Calculated properties

tetragonal Ba2NbSnO6 [P4/mmm]
functional: PBE
formation energy from the elements: -2.5 eV atom⁻¹

orthorhombic FeS2
functional: r2SCAN
lowest ω_opt(Γ) (< 0 if imaginary): 211.6 1/cm

tetragonal GdBi2O4I [P4/mmm], at 2 GPa
functional: PET-OMat-S (machine-learned potential)
mean atomic volume: 19 Å³/atom
measured: GdBi2O4I (P4/mmm) at ambient pressure: volume = 18.45 Å³/atom (diffraction)

Pb3GeSSe2Te, two-dimensional crystal, -0.75% uniaxial strain along a shortest lattice vector
functional: PET-MAD-S 1.6 (machine-learned potential)
energy relative to the unstrained structure: 0.247 meV atom⁻¹
σ_2D (uniaxial, tensile positive): -0.192 N/m

rhombohedral InGaMgO4 [R3m]
functional: MACE-MPA-0 (machine-learned potential)
mean atomic volume: 12 Å³/atom

trigonal ordered NbS1.5Se0.5 [P3m1], at 1.5 GPa
functional: PBE+D3(BJ)
mean atomic volume: 19 Å³/atom

monoclinic Co2TiAl4 [Cm], -1.5% uniaxial strain along [001]
functional: LDA
density of states within about 0.2 eV of the Fermi energy: 0.639 states/eV per atom
energy relative to the unstrained structure: 1.205 meV atom⁻¹
uniaxial stress (+ tensile, − compressive): -2.014 GPa

WS2, two-dimensional crystal, +2% biaxial strain in its plane
functional: PET-OMat-S+D3(BJ) (machine-learned potential)
lowest ω_opt(Γ) (< 0 if imaginary): 286.0 1/cm

rhombohedral MgNi3O4 [R-3m], +2.4% biaxial strain in the (11-20) plane
functional: PET-OMat-S (machine-learned potential)
energy relative to the unstrained structure: 11.36 meV atom⁻¹
⟨σ_∥⟩ (tension positive): 8.100 GPa

cassiterite (SnO2), +2.4% shear strain between [001] and [100]
functional: MACE-MPA-0 (machine-learned potential)
energy relative to the unstrained structure: 1.937 meV atom⁻¹
shear stress τ: 2.065 GPa

ZrSSe, two-dimensional crystal
functional: PBE
calculated minimum direct band gap: 1.262 eV

orthorhombic ordered HfSn0.5Ge0.5O4 [Cmmm], -0.5% biaxial strain in the (001) plane
functional: HSE06@PBE
calculated minimum direct band gap: 3.828 eV

tetragonal ordered Sn0.5Ge0.5Te [P4/mmm], +3% biaxial strain in the (001) plane
functional: PET-OMat-S (machine-learned potential)
energy relative to the unstrained structure: 18.16 meV atom⁻¹
⟨σ_∥⟩ (tension positive): 2.997 GPa

tetragonal SnCdO2 [P4/nmm]
functional: PBE+D3(BJ)
remark: doubtful
cell parameter along the c axis: 7.904 Å

CrVO4-type PVO4 [Cmcm]
functional: PBE
remark: not the ground state
a-axis length: 5.260 Å
b lattice parameter: 7.893 Å
cell parameter along the c axis: 6.424 Å
mass density: 3.634 g cm⁻³
⟨d_NN⟩: 1.615 Å
minimum distance from V to its nearest neighbors: 1.931 Å
measured: a = 5.232, b = 7.774, c = 6.285 Å (X-ray diffraction, on the paper's own axes)

monoclinic PtCuAl5 [Cm]
functional: r2SCAN
mass density: 6.162 g cm⁻³
⟨d_NN⟩: 2.592 Å
a-axis length: 12.14 Å
b lattice parameter: 2.763 Å
cell parameter along the c axis: 6.514 Å
lattice angle β of the conventional cell: 104.0 °